First-principles data

Bi$_{3}$GaO$_{6}$ (P2$_{1}$/c) | HSE | calculated width of the largest electronic gap close to E$_{F}$ 3.174 eV | calculated HOMO-LUMO gap 3.174 eV
CrV$_{2}$MoO$_{6}$ (R3) | r²SCAN (remark: not the ground state; doubtful) | calculated width of the largest electronic gap close to E$_{F}$ 0.387 eV | calculated HOMO-LUMO gap 0.146 eV
Ga$_{6}$AlPAs$_{6}$ (R3m), Al$_{i}^{0}$ defect, calculated in a cell of 42 atoms | HSE | calculated width of the largest electronic gap close to E$_{F}$ 0.754 eV | calculated HOMO-LUMO gap 0.000 eV
La2ZnO4 (P-1), S substituting for O (site 4 of 4), 1 in 16 | HSE | calculated width of the largest electronic gap close to E$_{F}$ 4.339 eV | calculated HOMO-LUMO gap 4.339 eV
Zr$_{2}$Sn$_{3}$Se$_{10}$ (C2/m), H$_{i}^{0}$ defect, calculated in a cell of 30 atoms | SG4 | calculated width of the largest electronic gap close to E$_{F}$ 0.321 eV | calculated HOMO-LUMO gap 0.000 eV
Mo2STe3 (P3m1), neutral Te vacancy (site 3 of 3), 24-atom cell | GW (G₀W₀@r2SCAN) | calculated width of the largest electronic gap close to E$_{F}$ 0.517 eV | calculated HOMO-LUMO gap 0.517 eV
alpha-diboron trioxide | GGA-PBEsol | calculated width of the largest electronic gap close to E$_{F}$ 6.334 eV | calculated HOMO-LUMO gap 6.334 eV [measured: band gap = 9.0 eV (α, hexagonal)]
Th3P4-type trihafnium tetranitride, Pd$_{Hf}$ defect, 4.17% Pd-doped | r2SCAN0 (remark: doubtful: the moment doesn't fit the electron count, so bands are partly filled on this k-mesh) | calculated width of the largest electronic gap close to E$_{F}$ 0.905 eV | calculated HOMO-LUMO gap 0.000 eV | cell spin magnetic moment 0.750 μB | largest on-site spin moment 0.480 μB [measured: undoped Hf3N4 (I-43d): band gap = 1.8 eV (at an unstated temperature, by x-ray absorption and emission)]
Pb3Zn2S5 (Cm), neutral S-on-Pb antisite (site 3 of 3), 30-atom cell | ωB97X | calculated width of the largest electronic gap close to E$_{F}$ 5.869 eV | calculated HOMO-LUMO gap 5.869 eV
ordered Mg$_{0.375}$Cd$_{0.625}$Se (Pm), V$_{Se}^{0}$ defect (site 4 of 6), calculated in a cell of 32 atoms | MN15 | calculated width of the largest electronic gap close to E$_{F}$ 3.711 eV | calculated HOMO-LUMO gap 3.711 eV
ordered CdS$_{0.6}$Se$_{0.4}$ (C2), Se$_{S}^{0}$ defect (site 2 of 2), calculated in a cell of 30 atoms | GW (G₀W₀@r2SCAN) | calculated width of the largest electronic gap close to E$_{F}$ 1.510 eV | calculated HOMO-LUMO gap 1.510 eV
bismuth indate (Pnma), Tl$_{In}$ defect, 25% Tl-doped | HISS | calculated width of the largest electronic gap close to E$_{F}$ 3.663 eV | calculated HOMO-LUMO gap 3.663 eV
wurtzite magnesium selenide (P6$_{3}$mc), Mg$_{Se}^{0}$ defect, calculated in a cell of 36 atoms | LDA (remark: doubtful: a label or description may not fit the structure that was computed) | calculated width of the largest electronic gap close to E$_{F}$ 1.809 eV | calculated HOMO-LUMO gap 0.000 eV [measured: undoped MgSe (zincblende, F-43m): band gap = 4.0 eV]
HgZn$_{5}$S$_{3}$Se$_{3}$ (Pmm2) | HSE | calculated width of the largest electronic gap close to E$_{F}$ 1.816 eV | calculated HOMO-LUMO gap 1.816 eV
BaPbZr2O6 (Cm), neutral O vacancy (site 3 of 4), 30-atom cell | LDA+U | calculated width of the largest electronic gap close to E$_{F}$ 1.665 eV | calculated HOMO-LUMO gap 1.259 eV
Ag3AsS4 (Pmn21) | TASK (remark: doubtful) | calculated width of the largest electronic gap close to E$_{F}$ 1.330 eV